DFT results

Q: What does HSE give for RbKAuAs [Ama2]?
A: The calculated band gap is 1.6 eV.

Q: What does HSE give for EuNi$_{2}$PH [No. 63]?
A: The calculated band gap is 0.0 eV.

Task: estimate the HSE result for K₂TlPaS₄ [P2/m].
Answer: calculated band gap 2.0 eV

Task: estimate the r²SCAN result for MgRh$_{2}$In [No. 123].
Answer: calculated band gap 0.0 eV

Q: What does HSE give for CsSb2S4 [P-1]?
A: The calculated band gap is 1.9 eV.
When CsSb2S4 (P-1) is measured, the band gap is 2.05 eV (experimental gap quoted from McCarthy and Kanatzidis).

Q: What does HSE give for PtTeSe [No. 11]?
A: The calculated band gap is 0.0 eV.

Q: What does r²SCAN+rVV10 give for Y(NH3)Br3 [P-1]?
A: The calculated band gap is 4.3 eV.

Q: What does r²SCAN+rVV10 give for Ac$_{6}$ZnSi$_{2}$S$_{14}$ [No. 143]?
A: The calculated band gap is 2.5 eV.

Task: estimate the HSE result for Ga$_{2}$CrS$_{4}$ [No. 2].
Answer: calculated band gap 0.9 eV

Q: What does HSE give for MgZr$_{2}$F$_{10}$ [No. 15]?
A: The calculated band gap is 8.2 eV.

Task: estimate the HSE result for scandium oxysulfide (Sc$_{2}$O$_{2}$S) [No. 164].
Answer: calculated band gap 3.2 eV

Q: What does HSE give for C$_{5}$H$_{4}$N$_{2}$O$_{7}$U [No. 14]?
A: The calculated band gap is 4.2 eV.